Simulation summary

* (111)-oriented bcc Ta surface, 7.6 Å slab: DFT-PBEsol density of states N(E) averaged over approximately EF ± 0.2 eV 1.175 states/eV per atom
* zinc-blende GeC (F4̄3m, No. 216), substitutional P on the C site, 25% P-doped: DFT-PBEsol (remark: doubtful) total spin magnetic moment of the cell 0.216 Bohr magnetons, maximum spin magnetic moment on a single atom 0.011 Bohr magnetons
* Li₃AgAuF₅ (Imm2, No. 44): DFT-PBEsol density 6.755 g/cm^3, mean nearest-neighbor separation 2.029 Å, lattice parameter a 2.870 Å, unit-cell parameter b 4.003 Å, cell length c 18.00 Å, mean interatomic distance between silver and its 6 nearest neighbouring atoms 2.570 Å
* (0001)-oriented D019 Mg₃Sn surface, 7.7 Å slab: DFT-PBE density of states N(E) averaged over approximately EF ± 0.2 eV 0.558 states/eV per atom
* WNb, (100) film, about 10 Å thick: DFT (LDA) E_vac − EF 4.18 eV
* V3B2 (P4/mbm), (100) surface, 8.5 Å film: DFT-r2SCAN E_vac − EF 4.12 eV
* PtF4 (Fdd2): WC (remark: doubtful: it includes the strain energy of another functional's geometry) E_f -1.26 eV/atom; vs experiment: formation enthalpy -681.2 kJ/mol (at 298 K, by solution calorimetry)
* KRbHfCl₆ (F4̄3m, No. 216): DFT (LDA) (remark: doubtful: it includes the strain energy of another functional's geometry) E_f -2.12 eV/atom